Simulation summary

NaLiIn2Se4 (C2221) by r²SCAN -> enthalpy of formation -1.0 eV/atom
LuInN2 (No. 156) by HSE -> computed Eg 2.0 eV
TaHfC2 (P-6m2) by revTPSS -> computed Eg 0.0 eV
YSc2GaN4 (No. 139), with the lattice vectors of YSc2InN4 by GGA-PBEsol -> elastic constant C33 208.6 GPa, elastic constant C44 121.6 GPa, νH 0.226, longitudinal wave velocity of the polycrystalline aggregate 7.440 km s⁻¹, aggregate shear-wave velocity VS 4.426 km s⁻¹, Debye characteristic temperature from elastic data 630.7 K
RuCoNiSi6 (No. 156), (0001) plane strained biaxially by -0.75% by r2SCAN+rVV10 -> density of states within about 0.2 eV of the Fermi energy 0.304 states/eV per atom
AuCu2Sn (No. 59), sheared by +3.38% between the [001] and [010] axes by r²SCAN -> computed Eg 0.0 eV
InN by PET-OMAD-S (machine-learned potential) -> arithmetic mean of the Voigt and Reuss shear moduli 48.49 GPa, E_VRH 129.3 GPa, elastic constant C11 198.3 GPa, elastic constant C12 102.5 GPa, elastic constant C13 86.64 GPa, elastic constant C33 214.1 GPa; vs experiment: C12 = 104 GPa (298 K); InN (P63mc): C11 = 225 GPa (film, grazing-incidence inelastic x-ray scattering), C13 = 108 GPa (film, grazing-incidence inelastic x-ray scattering), C33 = 265 GPa (film, grazing-incidence inelastic x-ray scattering)
YBiIn2O6 (No. 164), (0001) plane strained biaxially by +4.5% by HSE06@PBE -> computed minimum direct energy gap 3.788 eV
MgCu2 (No. 191), with the lattice vectors of LaCu2 by r²SCAN -> computed Eg 0.0 eV; vs experiment: unstrained MgCu2 (Fd-3m): band gap = 0 eV (a metal, no gap)
Bi2RuFeO6 (P4/mmm) by DFT-LDA -> density of states within about 0.2 eV of the Fermi energy 0.521 states/eV per atom, spin polarization around the Fermi energy -38.83 %, max. atomic spin moment ms 3.020 μ_B
phenacite-type Ge3N4, biaxially strained by +1.5% in the (0001) plane, cell otherwise fixed by GGA-PBEsol -> lowest Γ-point phonon frequency excluding acoustic modes (imaginary reported as negative) 105.3 cm-1, average ε∞ 5.338
Ge2Bi2Se5 (No. 8) by PET-MAD-S 1.6 (machine-learned potential) -> lowest Γ-point phonon frequency excluding acoustic modes (imaginary reported as negative) -94.83 cm-1
Ta10Ge5Si (No. 42), (001) plane strained biaxially by +1.2% by MACE-MPA-0 (machine-learned potential) -> average volume per atom 17 A^3/atom
Hf3Zr3Al6C10 (No. 164) by GGA-PBEsol -> lattice parameter a 3.324 Å, c lattice constant 27.39 Å, ρ 6.914 g/cm3, mean nearest-neighbour (NN) spacing 2.131 Å, smallest first-neighbour distance of aluminum 1.919 Å, first-shell Al bond distance (max.) 2.051 Å
LiBiV2O7 (No. 5) by GGA-PBEsol -> enthalpy of formation -2.2 eV/atom
Cu by GGA-PBE -> ρ 8.746 g/cm3, mean nearest-neighbour (NN) spacing 2.574 Å, lattice parameter a 3.641 Å, average nearest-neighbor distance at the 12-coordinate Cu site 2.574 Å; vs experiment: density = 8.93 g/cm³ (wire), a = 3.615 Å (fcc)
Ge2N2O (No. 44), -1.5% uniaxial strain parallel to [010] by GGA-PBE -> conduction-band effective mass 0.33 m_e
SiGe (No. 146) by GFN1-xTB (tight binding) -> elastic constant C33 152.3 GPa, elastic constant C44 30.35 GPa
KLaTiO4 (No. 129), (001) plane strained biaxially by -0.8% by SevenNet-0 (machine-learned potential) -> average volume per atom 14 A^3/atom; vs experiment: unstrained KLaTiO4 (P4/nmm): volume = 14.20 Å³/atom (298 K, diffraction)
Cd8Se2Te3S3 (No. 6) by MACE-MPA-0 (machine-learned potential) -> compression modulus 41 GPa
elpasolite Cs2LiYCl6, +2% [110] uniaxial strain, lateral dimensions fixed by r²SCAN -> conduction-band effective mass 1.48 m_e
Hf5S6Se2Te2 (Cm), -1% uniaxial strain along [100] by r2SCAN+rVV10 (remark: doubtful) -> density of states within about 0.4 eV of the Fermi energy 0.088 states/eV per atom
Na5CoSO2 (No. 123), (001) plane strained biaxially by -1.5% by GGA-PBE -> lowest Γ-point phonon frequency excluding acoustic modes (imaginary reported as negative) 80.57 cm-1
HfZrSe2Te2, sheet, +2.4% biaxial strain in its plane by GGA-PBE -> conduction band minimum below the vacuum level 4.8 eV